r2SCAN predicts that Rb2CuF5 (P4/mmm, no. 123) has a calculated largest gap near E_F of 4.381 eV.
Experimentally, GeSb4Te7 (amorphous) has an optical gap of 0.5 eV (film, optical transmission). HSE06 gives a Pd substitutional on Ge in hexagonal GST-147 (1 in 4) a calculated largest gap near E_F of 0.467 eV and a calculated HOMO-LUMO energy gap ΔE_HL of 0.000 eV.
HSE12s gives a neutral Te vacancy (site 2 of 4) in ordered ZnSe0.2Te0.8 (Cm, no. 8) (30-atom cell) a calculated largest gap near E_F of 1.985 eV and a calculated HOMO-LUMO energy gap ΔE_HL of 1.985 eV.
r2SCAN+rVV10 gives an I substitutional on Se in ordered BeSe0.5Te0.5 (I-42d, no. 122) (1 in 16) a calculated largest gap near E_F of 2.471 eV and a calculated HOMO-LUMO energy gap ΔE_HL of 0.000 eV.
HISS predicts that CsPS3 (Immm, no. 71) has a calculated largest gap near E_F of 3.527 eV and a calculated HOMO-LUMO energy gap ΔE_HL of 3.527 eV.
In experiments on undoped Zr3N4 (cubic (c-Zr3N4), I-43d), the band gap is 1.6 eV. HSE06 predicts that a K substitutional on Zr in c-zirconium(IV) nitride (1 in 12) has a calculated largest gap near E_F of 1.892 eV and a calculated HOMO-LUMO energy gap ΔE_HL of 0.000 eV.
PBEsol0 predicts that ordered Mg0.25Cd0.5Hg0.25S (I-42m, no. 121) has a calculated largest gap near E_F of 2.792 eV and a calculated HOMO-LUMO energy gap ΔE_HL of 2.792 eV.
DD-PBE0 gives Ag substituting for Sn in TlSnGaF6 (P3) (1 in 6) (remark: doubtful) a calculated largest gap near E_F of 3.656 eV.
As measured, MgO2 (Pa-3) has an optical gap of 4.41 eV (nanostructure, UV-Vis absorption). SOGGA gives B substituting for O in MgO2 (Pa-3) (1 in 32) a calculated largest gap near E_F of 2.113 eV and a calculated HOMO-LUMO energy gap ΔE_HL of 0.000 eV.
Measurements on undoped BiPO4 (P21/c) find a band gap of 3.87 eV (powder, diffuse reflectance). r2SCAN predicts that a Si substitutional on P in low-temperature monoclinic bismuth(III) phosphate (12.5% Si) (remark: doubtful: the cells may be in different spin or electronic states, so their differences needn't come from the stated change) has a calculated largest gap near E_F of 4.426 eV.
In experiments on undoped GeBi2Te4 (R-3m), the band gap is 0.2 eV. HSE06 predicts that a Hg substitutional on Bi in GeBi2Te4 (R-3m, no. 166) (1 in 8) has a calculated largest gap near E_F of 1.076 eV and a calculated HOMO-LUMO energy gap ΔE_HL of 0.000 eV.
In the lab, Ba2LaRuO6 (P-1) shows an ordered moment of 1.96 μB (powder, for Ru, neutron diffraction). HSE12s predicts that Ba2LaRuO6 (R-3, no. 148) (remark: not the ground state) has a calculated largest gap near E_F of 2.827 eV, a calculated HOMO-LUMO energy gap ΔE_HL of 2.827 eV and a largest local spin magnetic moment μ_spin of 2.004 μB.
In the lab, LuVO4 (I41/amd) shows a band gap of 3.87 eV (luminescence excitation spectra). DD-PBE0 predicts that zircon-type lutetium orthovanadate (I4_1/amd, no. 141) has a calculated largest gap near E_F of 5.167 eV and a calculated HOMO-LUMO energy gap ΔE_HL of 5.167 eV.
mBEEF predicts that a Mg substitutional on Au in K2AuSb (Cmcm, no. 63) (1 in 8) has a calculated largest gap near E_F of 1.088 eV and a calculated HOMO-LUMO energy gap ΔE_HL of 0.000 eV.
HSE06 predicts that a neutral O vacancy (site 2 of 3) in BaCaHf2O6 (Imm2) (30-atom cell) has a calculated largest gap near E_F of 3.394 eV and a calculated HOMO-LUMO energy gap ΔE_HL of 1.585 eV.
HSE06 gives a neutral As vacancy in ordered Ga0.25Al0.75P0.5As0.5 (Amm2, no. 38) (32-atom cell) a calculated largest gap near E_F of 0.868 eV, a calculated HOMO-LUMO energy gap ΔE_HL of 0.268 eV, a net spin magnetization integrated over the cell of 1 μB and a largest local spin magnetic moment μ_spin of 0.079 μB.
WC gives Bi substituting for Sn in MgTl2SnS4 (I-42m) (1 in 4) (remark: doubtful) a calculated largest gap near E_F of 0.271 eV.
Experiment gives undoped MgSiO3 (enstatite, Pbca) a band gap of 8.8 eV (300 K, normal-incidence specular reflectance). HSE06 gives a Sn substitutional on Si in bridgmanite (magnesium metasilicate) (25% Sn) a calculated largest gap near E_F of 6.183 eV and a calculated HOMO-LUMO energy gap ΔE_HL of 6.183 eV.
DD-r2SCANH predicts that Sr3Al2P4 (C2/c) has a calculated largest gap near E_F of 2.262 eV and a calculated HOMO-LUMO energy gap ΔE_HL of 2.262 eV.
HISS+SOC gives a neutral Pb vacancy (next to 3 S and 3 Se) in MgPb2S2Se (P3m1, no. 156) (24-atom cell) a calculated largest gap near E_F of 0.875 eV and a calculated HOMO-LUMO energy gap ΔE_HL of 0.667 eV.
HSE06 gives a Sb substitutional on Te (next to 1 Cd and 3 Zn) in Cd3HgZn2Te6 (Pm, no. 6) (1 in 12) a calculated largest gap near E_F of 0.979 eV and a calculated HOMO-LUMO energy gap ΔE_HL of 0.000 eV.
DD-r2SCANH predicts that a Sc substitutional on Zr in ZrRuI6 (P31m, no. 157) (1 in 6) (remark: doubtful) has a calculated largest gap near E_F of 1.376 eV.
r2SCAN gives S substituting for O (site 1 of 2) in CaCu2O4 (Pmna) (1 in 16) a calculated largest gap near E_F of 1.006 eV and a calculated HOMO-LUMO energy gap ΔE_HL of 1.006 eV.
r2SCAN predicts that a neutral Li interstitial in In2Al3As4Sb (I-4m2) (30-atom cell) has a calculated largest gap near E_F of 1.145 eV and a calculated HOMO-LUMO energy gap ΔE_HL of 0.000 eV.
HSE06 gives ordered Mg0.4Cd0.4Zn0.2S (Imm2, no. 44) a calculated largest gap near E_F of 3.076 eV and a calculated HOMO-LUMO energy gap ΔE_HL of 3.076 eV.
r2SCAN predicts that Rb2NaHoF6 (I4/m, no. 87) has a calculated largest gap near E_F of 3.046 eV and a calculated HOMO-LUMO energy gap ΔE_HL of 3.046 eV.
As measured, Mg0.5Zn0.5O (alloy, P63mc) has a band gap of 4.5 eV (film). PBEsol predicts that a neutral Mg vacancy in ordered Mg0.5Zn0.5O (P6_3mc, no. 186) (32-atom cell) has a calculated largest gap near E_F of 1.598 eV and a calculated HOMO-LUMO energy gap ΔE_HL of 0.000 eV.
r2SCAN predicts that Hg3Zn12S3As2Se10 (Cm, no. 8) (middle pair) has a calculated largest gap near E_F of 0.865 eV and a calculated HOMO-LUMO energy gap ΔE_HL of 0.000 eV.
DD-r2SCANH predicts that γ-germanium(IV) nitride (Fd-3m, no. 227) has a calculated largest gap near E_F of 3.795 eV and a calculated HOMO-LUMO energy gap ΔE_HL of 3.795 eV.
Experiment gives Se (P3121) a band gap of 1.8 eV (0 K). LC-ωPBE predicts that trigonal Se (P3121) has a calculated largest gap near E_F of 5.894 eV and a calculated HOMO-LUMO energy gap ΔE_HL of 5.894 eV.
GAM gives a neutral Al-on-Sr antisite defect in SrAlSiN3 (P2_1, no. 4) (48-atom cell) a calculated largest gap near E_F of 1.481 eV and a calculated HOMO-LUMO energy gap ΔE_HL of 1.481 eV.
HSE06+D3(BJ) gives a neutral In vacancy (next to 1 In and 3 Se) in In2GaSe3 (C2/m) (36-atom cell) (remark: doubtful) a calculated largest gap near E_F of 0.846 eV.